Crystal & Space group & Case & Method & Cell volume per atom [A^3/atom] & expt. \\
\hline
V$_{2}$Ti$_{4}$CN & P-3m1 & - & PBEsol & 12.7 & - \\
Ag$_{3}$Ge & Pm-3m & - & PBEsol & 16.8 & - \\
BaSiF$_{6}$ & Fm-3m & - & LDA & 18.6 & BaSiF6 (R-3m): volume 13.08 Å³/atom (diffraction) \\
CoZn$_{2}$MnSe$_{4}$ & P-42m & - & HSE06 & 24.3 & - \\
CoNiZr$_{4}$ & I422 & - & HSE06 & 18.2 & - \\
fluorite CaF$_{2}$ & - & - & HISS+SOC & 13.5 & volume 13.50 Å³/atom (100 K, diffraction) \\
ordered GaP$_{0.8}$Sb$_{0.2}$ & R3m & 4.5 GPa & PET-MAD-S 1.6 (machine-learned potential) & 20.6 & - \\
SnSi$_{5}$C$_{6}$ & Pmm2 & - & HSE06 & 11.1 & - \\
NbTaZrSi$_{6}$ & P2 & - & SCAN & 15.0 & - \\
Cu$_{2}$NiSc$_{3}$ & Cmmm & (001) plane strained biaxially by +3% & r²SCAN & 17.0 & - \\
SnO$_{2}$ & Ama2 & - & HSE06 & 23.5 & SnO2 (P42/mnm): volume 11.91 Å³/atom (diffraction) \\
Ga$_{3}$ZnSr$_{2}$ & Pmm2 & - & optB88-vdW & 25.8 & - \\
NbRb$_{2}$SeBr$_{3}$Cl$_{2}$ & Fmm2 & - & PBEsol & 30.4 & - \\
ScZnIn & F-43m & - & WC & 20.6 & - \\
BaSr2Y & P4/mmm & - & MACE-MPA-0 (machine-learned potential) & 49.2 & - \\
GaPSSe3 & P1 & +0.5% biaxial strain in the (001) plane & r²SCAN & 26.0 & - \\
PbRh$_{4}$La$_{4}$Si$_{3}$ & I4mm & - & r²SCAN & 22.6 & - \\
PtPdH$_{6}$ & R-3 & (10-10) plane strained biaxially by +1.6% & SevenNet-l3i5 (machine-learned potential) & 8.6 & - \\
zinc-blende HgSe & F-43m & - & r²SCAN & 29.6 & volume 28.15 Å³/atom (diffraction) \\
NbVC$_{2}$ & P-6m2 & - & LDA & 11.5 & - \\
SnAu$_{4}$Mg$_{3}$ & Im-3m & - & PET-OMat-S (machine-learned potential) & 19.0 & - \\
ZrPdCuSn & F-43m & - & vdW-DF3-opt1 & 17.0 & - \\
TiHf$_{3}$CN$_{3}$ & Pm-3m & - & LDA & 11.0 & - \\
Zn$_{3}$Hg$_{2}$Se$_{2}$Te$_{3}$ & R3m & - & r²SCAN & 28.8 & - \\